Simulation summary

## MnCr2WO8 in Cmmm, No. 65
PBEsol results
cell volume per atom: 10 Å³ per atom

## Cu2AgSn3Sb3 in R3, No. 146
LDA results
cell volume per atom: 23 Å³ per atom

## La2PtSe in R-3m
PET-OMAD-S (machine-learned potential) results
cell volume per atom: 27 Å³ per atom

## Pb3O4 in P42/mbc, No. 135
r2SCAN results
cell volume per atom: 19 Å³ per atom
expt.: volume 18.20 Å³/atom (293 K, diffraction)

## Ti2PtNi2 in P4/mbm, No. 127
PET-OMat-S (machine-learned potential) results
cell volume per atom: 14 Å³ per atom

## ordered Ag2Cd0.5Hg0.5SiSeTe3 in Cm, No. 8
r2SCAN results
cell volume per atom: 30 Å³ per atom

## Al5InP2As3Sb in Pmm2, No. 25
PBEsol results
cell volume per atom: 24 Å³ per atom

## CsY2TlSe4 in P-6m2, No. 187
r2SCAN results
cell volume per atom: 31 Å³ per atom